Benchmark for CsTmCdTe3 (Cmcm)

Density
- calculated, r2SCAN: 5.85 g/cm³
- calculated, HSE06: 5.81 g/cm³
- calculated, PBE: 5.71 g/cm³
- calculated, r2SCAN+rVV10: 6.08 g/cm³
- measured: 6.036 g/cm³ (orthorhombic, calculated from X-ray cell)

Volume
- calculated, HSE06: 37.99 Å³/atom
- calculated, MS2: 37.03 Å³/atom
- calculated, LAK: 39.21 Å³/atom
- calculated, LDA: 33.85 Å³/atom
- calculated, vdW-DF3-opt2: 35.86 Å³/atom
- calculated, HSE06+D3: 34.32 Å³/atom
- calculated, AM05: 36.99 Å³/atom
- calculated, PBE: 38.58 Å³/atom
- calculated, PBE0: 37.9 Å³/atom
- calculated, r2SCAN: 37.72 Å³/atom
- calculated, BLYP: 41.99 Å³/atom
- calculated, r2SCANh: 37.62 Å³/atom
- calculated, vdW-DF2: 40.67 Å³/atom
- calculated, PBEsol: 35.65 Å³/atom
- measured: 36.54 Å³/atom (293 K, diffraction)